Simulation summary

| compound | symmetry | case | method | remark | result | expt. |
|---|---|---|---|---|---|---|
| magnesium metasilicate (MgSiO₃) | Ibam, No. 72 | - | DFT-PBEsol | - | harmonic average of the effective mass of holes over crystal directions 2.142 m0 | - |
| Bi₃SbO₄Br₄ | - | sheet | DFT-PBEsol | - | highest Γ-point phonon frequency of the simulation cell 519.3 cm⁻¹ | - |
| Ni₈TiGeSi₆ | R3, No. 146 | - | SevenNet-0 (machine-learned potential) | - | atomic volume 11.8 Å³/atom | - |
| InSn3 | I4/mmm | - | DFT (r2SCAN) | - | DOS near E_F (about ±0.4 eV) 0.449 states/eV per atom; highest Γ-point phonon frequency of the simulation cell 105.3 cm⁻¹ | - |
| (100) β-Sn-type indium(III) antimonide surface | - | 8.7 Å thick film | PW91 | - | DOS near E_F (about ±0.2 eV) 0.450 states/eV per atom | - |
| tetragonal BaNi2As2 | I4/mmm | (100) surface, 8.3 Å film | DFT-PBE | - | surface energy γ 0.63 J m⁻² | - |
| WSSe | P-3m1, No. 164 | - | PBE0@PBE | - | calculated lowest direct band-gap energy E_dir 2.867 eV | WSSe (alloy, P63/mmc): optical gap = 1.77 eV (1 layer, micro-photoluminescence peak) |
| aluminum monoselenide (AlSe) | C2/m, No. 12 | - | r2SCAN+D4 | - | formation enthalpy -0.76 eV atom⁻¹ | - |
| (001) monoclinic nickel diphosphide surface | C2/c, No. 15 | 9.7 Å thick film | DFT (r2SCAN) | - | surface energy γ 1.83 J m⁻² | - |
| Ti₃CN₂ | Immm, No. 71 | - | PET-OMAD-S (machine-learned potential) | - | lowest Γ-point phonon frequency excluding acoustic modes (imaginary reported as negative) 260.2 cm⁻¹ | - |
| ordered Hf₀.₅Zr₀.₅O₂ | Cmmm, No. 65 | neutral vacancy on the hafnium sublattice (V(Hf)), 24-atom simulation cell, with respect to the elemental phases | MACE-MPA-0+D3(BJ) (machine-learned potential) | - | formation enthalpy 17.00 eV | - |
| ordered W₀.₇₅Mo₀.₂₅Se₂ | Pmm2, No. 25 | neutral vacancy on the selenium sublattice (V(Se)) (site 4 of 4), 24-atom simulation cell, with respect to the elemental phases | DFT (LDA) | doubtful: it includes the strain energy of another functional's geometry | formation enthalpy 3.35 eV | - |
| Rb₂SnBrCl₅ | I4mm, No. 107 | - | DFT-PBEsol | - | formation enthalpy -1.52 eV atom⁻¹ | - |
| CuIr | P4/mmm, No. 123 | - | DFT (r2SCAN) | - | DOS near E_F (about ±0.4 eV) 1.285 states/eV per atom | - |
| (11-20) ordered ZnSe₀.₅Te₀.₅ surface | P3m1, No. 156 | 10.3 Å thick film | SCAN | - | EA 3.50 eV | - |
| (100) D022 NbPd₃ surface | - | 5.8 Å thick film | DFT (r2SCAN) | - | calculated VBM–CBM gap 0.00 eV | - |